## KF (Fm-3m, No. 225)
PBE0 results
computed band gap: 9.09 eV
experiment: band gap = 10.9 eV

## InCs2Sb (P2_1/m, No. 11), uniaxial strain ε = +1% along [010]
hybrid DFT (HSE06) results
computed band gap: 0.78 eV

## orthorhombic perovskite TiMgO3
evGW@r2SCAN results
computed band gap: 4.96 eV
experiment: TiMgO3 (R-3): band gap = 3.7 eV (298 K)

## Hf2Sr3Se7 (I4/mmm, No. 139)
DFT (LDA) results
remark: doubtful: the gap is so narrow that the bands may be crossed or inverted
computed band gap: 0.03 eV

## Zn5Cu4 (I4/mmm, No. 139), under biaxial strain of +1% in the (001) plane
DFT (r2SCAN) results
computed band gap: 0.00 eV

## ordered LaAl0.5Ga0.5O3 (R-3, No. 148)
GW (G0W0 from PBE) results
computed band gap: 6.48 eV

## TlMoOCl4 (C2, No. 5), uniaxial strain ε = +2% along [001]
hybrid DFT (HSE06) results
computed band gap: 1.67 eV

## InZn6SrBa (P-3m1, No. 164), ordering with P-3m1 symmetry, 100% of pairs unlike
DFT-PBEsol results
computed band gap: 0.00 eV

## monoclinic NbFeO4 (P2/c, No. 13), under biaxial strain of -1% in the (001) plane
hybrid DFT (HSE06) results
computed band gap: 3.13 eV
experiment: unstrained NbFeO4 (monoclinic, P2/c): optical gap = 2.04 eV (powder, diffuse reflectance)

## ordered In0.5Al1.5S0.5Te2.5 (Cm, No. 8)
hybrid DFT (HSE06) results
computed band gap: 1.50 eV

## Pb2TiLiO6 (R3, No. 146), uniaxial strain ε = +3% along [1-100]
BLYP results
computed band gap: 0.00 eV

## VS3 (P-1, No. 2), +1.5% [100]/[010] shear strain
PBEsol+DMFT results
computed band gap: 0.00 eV

## PdPt4Ni3 (I4/mmm), +1% biaxial strain in the (110) plane
hybrid DFT (HSE06) results
computed band gap: 0.00 eV

## TiNaSe4 (P2_1/c, No. 14), under biaxial strain of +2% in the (010) plane
DSH results
computed band gap: 2.10 eV

## W8Ni (I4/mmm, No. 139)
DFT (r2SCAN) results
computed band gap: 0.00 eV

## Cu3Ta (Fm-3m, No. 225)
DFT (r2SCAN) results
computed band gap: 0.00 eV

## Li2HfF6 (P-31m), at 9 GPa
GW (G0W0 from HSE06) results
computed band gap: 12.73 eV

## In4GaAlAs6 (Cm)
PBEsol+D3 results
computed band gap: 0.00 eV

## C6H9FO4 (P2_12_12_1, No. 19)
HSE06+D3(BJ) results
computed band gap: 6.00 eV

## Ga3AlAs3Sb (R3m), +2.4% biaxial strain in the (0001) plane
DFT-PBEsol results
computed band gap: 0.00 eV

## FeMnSe2 (P-4m2, No. 115)
TM results
computed band gap: 0.00 eV

## ordered Ba0.25Sr0.75TiO3 (Amm2, No. 38), lattice fixed to that of BaSr3Zr4O12
hybrid DFT (HSE06) results
computed band gap: 3.19 eV
experiment: Ba0.25Sr0.75TiO3 (alloy, Pm-3m): band gap = 3.4 eV (film, UV-vis spectrophotometry)

## tetragonal MgF2, under biaxial strain of -2% in the (001) plane
HSE06@PBE results
computed band gap: 9.60 eV
experiment: unstrained MgF2 (P42/mnm): band gap = 12.4 eV (reflectance)

## W2AlNaO8 (P-3m1, No. 164)
DD-r2SCANH results
computed band gap: 7.93 eV